Calculated properties

When rock-salt InP (No. 225) ((110) biaxial strain, ε = -0.5%) is calculated with r²SCAN, the atomic volume is 21 Å^3/atom. Measurements on unstrained InP (F-43m) find a volume of 25.03 Å³/atom (diffraction). We ran GGA-PBEsol on Ga1 In2 Lu2 N5 (No. 166) and found that its atomic volume is 12 Å^3/atom. When Al1 Sb1 Se1 Zn1 (No. 160) is calculated with LDA, the atomic volume is 25 Å^3/atom. When N1 Nb3 (No. 187) is calculated with HSE, the atomic volume is 15 Å^3/atom. We ran revPBE0+SOC on Cd1 Cs1 Na1 S4 Sn1 (No. 82) and found that its atomic volume is 30 Å^3/atom. We ran MACE-MPA-0+D3(BJ) (machine-learned potential) on Ag1 Na1 Rb2 S4 Ti1 (No. 21) and found that its atomic volume is 28 Å^3/atom. We ran r²SCAN on Al1 As1 P1 Tl1 (No. 115) and found that its atomic volume is 25 Å^3/atom. When C4 Ga1 Ta2 Ti1 (No. 10) is calculated with rVV10, the atomic volume is 11 Å^3/atom. We ran GGA-PBEsol on Al2Ga3N5 (Imm2) and found that its atomic volume is 11 Å^3/atom. When ordered Cs0.5Rb0.5Br (No. 187) is calculated with GGA-PBEsol, the atomic volume is 43 Å^3/atom. We ran r²SCAN on CaCu2SiS4 (I-42m) (-0.8% uniaxial strain along [100]) and found that its atomic volume is 20 Å^3/atom. We ran r²SCAN on Pt2 Rh1 Sc1 (No. 123) (under uniaxial strain of -1% in the [100] direction) and found that its atomic volume is 15 Å^3/atom.